{"formula": "WS2", "sg": "P63/mmc, no. 194", "case": "+1% equibiaxial strain in (0001)", "xc": "GFN1-xTB (tight binding)", "lowest optical phonon at the zone centre (negative if imaginary) [cm⁻¹]": 22.48}
{"formula": "GeZr2O6", "sg": "C222, no. 21", "xc": "r2SCAN", "remark": "doubtful: it includes the strain energy of another functional's geometry", "energy of formation [eV per atom]": -2.85}
{"formula": "CuVOTe", "sg": "P4/nmm, no. 129", "case": "-0.5% equibiaxial strain in (001)", "xc": "PBEsol", "density of states within about 0.2 eV of the Fermi level [states/eV per atom]": 0.491, "spin polarisation near the Fermi level [%]": 74.78, "largest spin moment on one atom [μB]": 1.985, "energy relative to the unstrained cell [meV/atom]": 0.464, "mean in-plane stress, positive in tension [GPa]": -0.980}
{"formula": "Zr6FeTe2", "sg": "P-62m", "case": "+3% biaxial strain in the (0001) plane", "xc": "PBE", "volume [Å³ per atom]": 22.1}
{"formula": "CrMnP2S6", "sg": "C2, no. 5", "case": "+1% equibiaxial strain in (001)", "xc": "rev-vdW-DF2", "volume [Å³ per atom]": 19.1}
{"formula": "rock salt YAs", "sg": "Fm-3m, no. 225", "measured": "volume = 24.21 Å³/atom (diffraction)", "xc": "MACE-MPA-0 (machine-learned potential)", "volume [Å³ per atom]": 24.9}
{"formula": "Li5NaCl6", "sg": "C2/m, no. 12", "xc": "PET-MAD-S 1.6 (machine-learned potential)", "remark": "without LO-TO splitting", "top optical phonon [cm⁻¹]": 395}
{"formula": "rock-salt CaO", "sg": "Fm-3m", "case": "at 4 GPa", "measured": "CaO (Fm-3m) at ambient pressure: band gap = 6.9 eV (direct, optical)", "xc": "GW (G0W0@LDA)", "computed band gap [eV]": 6.16}